DFT results

Formula, Symmetry, Case, Theory, Remark, Result, measured
LiTiRhGe, F-43m, -, revPBE0, -, average volume per atom 13.6 Å³ per atom, -
tetragonal MgTi2Mo, P4/mmm, -, r2SCAN meta-GGA, -, average volume per atom 17.7 Å³ per atom, -
TaVPd2, P4mm, -, optPBE-vdW, -, average volume per atom 15.7 Å³ per atom, -
orthorhombic TeO3, Pnna, -, DFT (PBEsol), -, average volume per atom 13.2 Å³ per atom, TeO3 (R-3c): volume = 11.35 Å³/atom (diffraction)
Rh2CuSn, P4/mmm, -, PET-OMat-S (machine-learned potential), -, shear modulus (VRH average) 48.84 GPa; Young's modulus (Voigt–Reuss–Hill average) 133.7 GPa; C11 258.6 GPa; C12 80.55 GPa; C13 166.0 GPa; C33 188.0 GPa, -
α-V2O5, -, +3% (100) biaxial strain, r2SCAN meta-GGA, without LO-TO splitting, maximum zone-center phonon frequency (no LO-TO splitting) 1059 cm⁻¹, unstrained V2O5 (Pmmn): highest zone-centre phonon = 992 cm⁻¹ (Raman spectroscopy)
tetragonal EuCuSF, P4/nmm, -, LDA (VWN), -, net magnetic moment μ 1.75 μB per atom, -
tetragonal HfZrO4, I-4m2, -, r2SCAN meta-GGA, -, lattice constant a 3.996 angstrom; lattice parameter c 10.60 angstrom; density 6.550 g cm⁻³; mean NN distance 2.062 angstrom; shortest O–neighbor distance in the first coordination shell 2.057 angstrom; maximum distance from O to its first-shell neighbors 2.161 angstrom, -
NbRhPtAg, I-4m2, -, DFT (PBEsol), -, ρ_0λ averaged over transport directions 12.08 10⁻¹⁶ Ω m²; basal-plane ρλ 14.45 10⁻¹⁶ Ω m²; ρ × λ parallel to the c axis 9.095 10⁻¹⁶ Ω m²; Poisson's ratio (Voigt–Reuss–Hill average) 0.322; longitudinal sound speed in the polycrystalline material 5.210 km/s; polycrystalline transverse sound velocity 2.671 km/s, -
trigonal AgC2N3, -, under +2.25% shear between [0001] and [11-20], HISS, -, calculated bandgap 5.03 eV, -
RbBaAs, P63/mmc, -, DFT (PBEsol), -, bulk modulus K 28 GPa, -
Pd3Al2, I4/mmm, -, SCAN+rVV10, -, density of electronic states g(E) within roughly 0.2 eV on either side of the Fermi level 0.304 states/eV per atom, -
rhombohedral V6C3N, R3, -, MACE-MPA-0 (machine-learned potential), -, bulk modulus K 292 GPa, -
trigonal KGeO6I, P312, -1.2% uniaxial strain parallel to [1-100], r2SCAN meta-GGA, -, mean strain normal to the load axis 0.393 %, -
monoclinic MgAgAl4, C2/m, -, HSE06 hybrid DFT, -, wavenumber of the lowest-lying optical phonon at the Brillouin zone centre (negative if imaginary) 77.97 cm⁻¹, -
hexagonal SiSn, P63mc, -0.5% (0001) biaxial strain, DFT-LDA, -, wavenumber of the lowest-lying optical phonon at the Brillouin zone centre (negative if imaginary) 37.26 cm⁻¹, -
elpasolite Cs2NaInBr6, -, -, r2SCAN+D3(BJ), -, average volume per atom 34.0 Å³ per atom, -
tetragonal Mg5InAl, P4/mmm, -, DFT (PBEsol), -, bulk modulus K 40 GPa, -
triclinic Au4Se4Br3Cl, P1, -, PET-MAD-S 1.6 (machine-learned potential), -, ΔH_f -0.26 eV/atom, -
hexagonal Hf2S, P63/mmc, -, r2SCAN meta-GGA, -, "density of electronic states g(E) within roughly 0.2 eV on either side of the Fermi level 0.413 states/eV per atom; Drude ħω_p (rms average over x, y and z) 2.975 eV; free-carrier plasma energy in the ab plane 2.966 eV; intraband plasma energy for polarisation parallel to the c axis 2.993 eV; ρ_0λ averaged over transport directions 24.68 10⁻¹⁶ Ω m²; basal-plane ρλ 23.81 10⁻¹⁶ Ω m²", -
hexagonal HfZrTiN3, P-6m2, -, r2SCAN+SOC, -, average volume per atom 11.1 Å³ per atom, -
orthorhombic ZnSiO3, Amm2, -, mBJ, -, electron effective mass 0.49 mₑ, -
tetragonal MgAg2GeSe4, I-4, -, HSE06 hybrid DFT, -, calculated smallest direct gap 1.583 eV, -
tetragonal In5P2Sb3, I-4m2, -, DFT (PBEsol), -, bulk modulus K 50 GPa, -
zinc-blende CdTe, F-43m, "under uniaxial strain of +4.5% in the [110] direction, other dimensions fixed", DFT-LDA, -, "strain energy per atom 13.88 meV/atom; σ (uniaxial, tension positive) 2.847 GPa", -
cubic MnPb4, Im-3m, -, MACE-MPA-0 (machine-learned potential), -, longitudinal sound speed in the polycrystalline material 2.091 km/s; polycrystalline transverse sound velocity 0.875 km/s; Debye temperature from elastic constants 94.08 K, -
trigonal SiSe2, P-3m1, at the lattice parameters of SiS2, optB88-vdW, -, wavenumber of the lowest-lying optical phonon at the Brillouin zone centre (negative if imaginary) 146.6 cm⁻¹, -
orthorhombic SiTe2, Ibam, -, HSE06+D3, -, average volume per atom 36.5 Å³ per atom, -
tetragonal Y4SiGeS2, I-4m2, -, HSE06 hybrid DFT, "doubtful: the average over energy may be far from the value at the Fermi level itself, and can even change the other way", density of electronic states g(E) within roughly 0.2 eV on either side of the Fermi level 0.115 states/eV per atom, -
Ga2InN2As, P3m1, -, SOGGA, -, density of electronic states g(E) within roughly 0.2 eV on either side of the Fermi level 0.121 states/eV per atom, -
tetragonal VPd2Ni, P4/mmm, at the lattice parameters of VPd2Au, r2SCAN+rVV10, -, density of electronic states g(E) within roughly 0.2 eV on either side of the Fermi level 1.046 states/eV per atom; mean Fermi velocity ⟨v_F⟩ 2.784 10⁵ m/s; spin polarisation of the electronic states near the Fermi level -24.57 %; maximum atom-resolved spin moment 1.761 μ_B, -
Sr3CaRuN4, P1, -, AM05, -, density of electronic states g(E) within roughly 0.4 eV on either side of the Fermi level 0.444 states/eV per atom, -